Calculated properties

With SG4, we obtain for AgSbS (Pnma) an energy of formation of -0.02 eV per atom.
Calculations on AsClCu₂ (P3m1) (P = 1.5 GPa) with r2SCAN meta-GGA yield a lattice constant a of 3.356 Å, a lattice constant c of 6.871 Å, a density of 5.884 g/cm³, a mean distance to the nearest neighbour of 2.354 Å, a shortest distance from Cl to its first shell of neighbours of 2.242 Å and a longest distance from Cl to its first shell of neighbours of 2.493 Å.
Calculations on Mn2Fe3Al3 (Pmmm) with r2SCAN meta-GGA yield a volume of 12.8 Å³ per atom.
With HSE06 hybrid DFT, we obtain for Re4Fe2CoNi3 (P4mm) (remark: doubtful: it includes the strain energy of another functional's geometry) an energy of formation of 0.23 eV per atom.
With GGA-PBEsol, we obtain for Ge₃Ru₂ (R3̄c) (-0.5% biaxial strain parallel to (101̄0)) a volume of 16.6 Å³ per atom. Measurements on unstrained Ge3Ru2 (Pbcn) find a volume of 14.68 Å³/atom (diffraction).
With r²SCAN+D3(BJ), we obtain for rhombohedral Sb (R-3m) (+3% shear strain between [11-20] and [0001]) a mean distance to the nearest neighbour of 2.907 Å, a shortest distance from Sb to its first shell of neighbours of 2.907 Å and a longest distance from Sb to its first shell of neighbours of 2.932 Å.
Calculations on Sc4Ag2MgAl (R-3m) with PET-OMat-S (machine-learned potential) yield an elastic constant C44 of 20.19 GPa, a Poisson's ratio (Hill average) of 0.333, a longitudinal speed of sound in a polycrystal of 4.802 km/s, a transverse speed of sound in a polycrystal of 2.403 km/s and an elastic Debye temperature of 291.4 K.
With rev-vdW-DF2, we obtain for AgTi (P4/mmm) an elastic Debye temperature of 287.2 K.